DFT results

According to r²SCAN, Co at the Pd position in PdCuGaO4 (Imma, no. 74) (on 1 of 4 sublattice sites) has a lattice constant a of 5.908 Å, a lattice constant b of 5.973 Å, a lattice constant c of 8.348 Å, a mean distance from the doped site to its 6 nearest neighbours of 1.928 Å and a change in volume per atom of -2.398 %.
According to r²SCAN, Te at the Se position in Ni3In2Se2 (R-3m, no. 166) (on 1 of 8 sublattice sites) has a lattice constant a of 5.427 Å, a lattice constant c of 14.33 Å, a mean distance from the doped site to its 3 nearest neighbours of 2.422 Å and a change in volume per atom of 1.483 %.
According to r²SCAN, vanadium at the Zr position in ZrTi2NiSi4 (Pm, no. 6) (on 1 of 4 sublattice sites) has a lattice constant a of 5.022 Å, a lattice constant b of 3.721 Å, a lattice constant c of 6.280 Å, a mean distance from the doped site to its 14 nearest neighbours of 2.897 Å and a change in volume per atom of -1.788 %.
At the r²SCAN level, MgZr4InC2 (P-6m2) shows a lattice constant a of 3.346 Å and a lattice constant c of 15.50 Å.
According to r²SCAN, Ti4InN3 (P6_3/mmc, no. 194) has a lattice constant a of 3.022 Å and a lattice constant c of 23.90 Å.
At the r²SCAN level, Ca3Pt2Au (Cmmm) shows a lattice constant a of 4.966 Å, a lattice constant b of 14.84 Å, a lattice constant c of 3.553 Å, a density of 8.973 g/cm³, a mean distance to the nearest neighbour of 3.017 Å and a shortest distance between two atoms of 3.010 Å.
At the r²SCAN level, BaIr2 (P4_332, no. 212) shows a lattice constant a of 6.745 Å, a density of 11.29 g/cm³, a mean distance to the nearest neighbour of 2.687 Å and a shortest distance between two atoms of 2.412 Å.
According to r2SCAN+D3(BJ), Na2H6PtO6 (P-3) has a lattice constant a of 5.758 Å and a lattice constant c of 4.544 Å. Experimentally, it has a = 5.798 Å.
According to r²SCAN, Hg at the Cd position (site 4 of 4) in Cd4Zn2Se3Te3 (P3m1, no. 156) (on 1 of 12 sublattice sites) has a lattice constant a of 4.375 Å, a lattice constant c of 21.60 Å, a mean distance from the doped site to its 4 nearest neighbours of 2.732 Å and a change in volume per atom of 0.118 %.
According to r²SCAN, FePtPdNi (I-4m2, no. 119) has a lattice constant a of 3.858 Å and a lattice constant c of 7.203 Å.
According to r²SCAN, Bi at the Zr position in Zr3O (P6_322, no. 182) (on 1 of 18 sublattice sites) has a lattice constant a of 5.669 Å, a lattice constant c of 5.220 Å, a mean distance from the doped site to its 2 nearest neighbours of 2.780 Å and a change in volume per atom of 1.177 %.
At the PBEsol level, Si at the Ge position in ScAlGe (I4/mmm, no. 139) (on 1 of 10 sublattice sites) shows a lattice constant a of 3.920 Å, a lattice constant c of 13.67 Å, a mean distance from the doped site to its 9 nearest neighbours of 2.732 Å and a change in volume per atom of -0.365 %.
According to r²SCAN, MgHfPtZn (F-43m, no. 216) has a lattice constant a of 6.463 Å, a density of 11.40 g/cm³, a mean distance to the nearest neighbour of 2.799 Å and a shortest distance between two atoms of 2.799 Å.
According to r²SCAN, VCrFeGa (F-43m) (remark: doubtful) has a lattice constant a of 5.834 Å.
At the r²SCAN level, Br at the S position (next to 1 Ag, 1 Cd and 2 In) in AgCd2InS4 (Cm, no. 8) (on 1 of 16 sublattice sites) shows a lattice constant a of 15.11 Å, a lattice constant b of 4.229 Å, a lattice constant c of 7.182 Å, a mean distance from the doped site to its 4 nearest neighbours of 2.886 Å and a change in volume per atom of 2.437 %.
At the PBEsol level, Si at the Ga position (site 1 of 2) in ordered In1.5Ga0.5O3 (R-3, no. 148) (on 1 of 4 sublattice sites) shows a lattice constant a of 8.945 Å, a lattice constant c of 10.55 Å, a mean distance from the doped site to its 6 nearest neighbours of 1.827 Å and a change in volume per atom of -0.515 %.